First-principles data

MoSeTe, 2D sheet | GLLB-SC | direction-averaged hole mass mh (harmonic mean): 0.640 mₑ
trigonal GeBi3SbS7 in No. 156 | HSE06@PBE | computed direct band gap: 1.121 eV
Sn2Si3Ge5 in Imm2, -1.5% uniaxial strain along [010] | r2SCAN | maximum distance from Si to its first-shell neighbors: 2.443 Å | average Poisson strain: 0.294 %
orthorhombic ZnMgO2 in No. 26, +2% axial strain in the [100] direction | PBEsol | maximum distance from O to its first-shell neighbors: 1.987 Å | average Poisson strain: -0.765 %
monoclinic NbBr4 in No. 12, biaxially strained by +4.5% in the (100) plane, cell otherwise fixed | r2SCAN+rVV10 | computed direct band gap: 1.041 eV
cubic NiCdS2 in No. 227 | r2SCAN | DOS near EF (about ±0.4 eV): 0.696 states/eV per atom | isotropic shear modulus μ (Hill approximation): 30.92 GPa | Young's modulus E in the Hill approximation: 84.32 GPa | stiffness matrix element C11: 164.6 GPa | stiffness matrix element C12: 72.17 GPa | stiffness matrix element C44: 23.50 GPa
TiSiO4 in Cmmm | r2SCAN | computed direct band gap: 1.456 eV
trigonal Zn4S3Se in No. 156, [0001], [1-100] shear strain component = +1.2% | PBE | E_strained − E_unstrained: 0.254 meV per atom | shearing stress: 0.324 GPa
MoIn4 in Immm, at 2 GPa | LDA | DOS near EF (about ±0.2 eV): 0.737 states/eV per atom | spin polarization near EF: -10.32 % | largest atomic spin magnetic moment: 0.758 Bohr magnetons
hexagonal Nb2TaV3C6 in No. 174, [11-20], [1-100] shear strain component = +2.4% | PBEsol | DOS near EF (about ±0.4 eV): 0.528 states/eV per atom | E_strained − E_unstrained: 1.230 meV per atom | shearing stress: 1.512 GPa
monoclinic CuCl2 in No. 14 | PBE+D3(BJ) | V/N: 19.2 Å³ per atom [experimental value: CuCl2 (C2/m): volume = 21.92 Å³/atom (diffraction)]
tetragonal Bi4Mn2CaBa in No. 99, biaxially strained by +2% in the (100) plane, cell otherwise fixed | PBE (remark: not the ground state) | spin polarization near EF: -18.96 % | largest atomic spin magnetic moment: 3.909 Bohr magnetons
Ir2Pd in I4/mmm, -1.6% biaxial strain in the (001) plane | PBEsol | out-of-plane strain normal to (001): 1.699 %
rhombohedral GaInPAs in No. 160, -1.5% axial strain in the [11-20] direction | PBE | unit-cell edge length c: 20.33 Å | crystallographic density Dx: 4.843 g/cm³ | average nearest-neighbor distance: 2.454 Å | shortest In–neighbor distance in the first coordination shell: 2.545 Å | maximum distance from In to its first-shell neighbors: 2.670 Å | average Poisson strain: 0.359 %
hexagonal Ag6MgP4 in No. 187 | MACE-MPA-0 (machine-learned potential) (remark: without LO-TO splitting) | maximum zone-center phonon frequency (no LO-TO splitting): 227 cm-1
Cd3In in Immm, -0.8% uniaxial strain along [100] | PET-MAD-S 1.6 (machine-learned potential) | V/N: 23.4 Å³ per atom
Sr2RuSnO6 in I4/m, +0.8% biaxial strain in the (001) plane | MACE-MPA-0 (machine-learned potential) | V/N: 13.4 Å³ per atom
trigonal In5BN6 in No. 157 | PBEsol | V/N: 13.3 Å³ per atom
NiO2, 2D sheet, -1.5% in-plane biaxial strain | WC | E_strained − E_unstrained: 5.711 meV per atom | mean in-plane 2D stress (positive = tensile): -2.866 N/m
tetragonal In2ZnSe4 in No. 82, +2.25% isotropic strain within the (001) plane | LDA | computed bandgap energy: 0.82 eV [experimental value: unstrained In2ZnSe4 (defect chalcopyrite, I-4): band gap = 1.82 eV (298 K)]
CsCl-type HgMn in No. 221 | AM05 | net magnetic moment μ: 0.00 μ_B/atom
trigonal Zn5CdS6 in No. 156, +1.5% isotropic strain within the (0001) plane | Stillinger-Weber (force field) | V/N: 20.9 Å³ per atom
rhombohedral TiHf4C2N3 in No. 160, -0.75% axial strain in the [0001] direction | r2SCAN | V/N: 11.5 Å³ per atom
β-NaS in P63/mmc, -0.5% biaxial strain in the (0001) plane | TPSS | computed direct band gap: 1.496 eV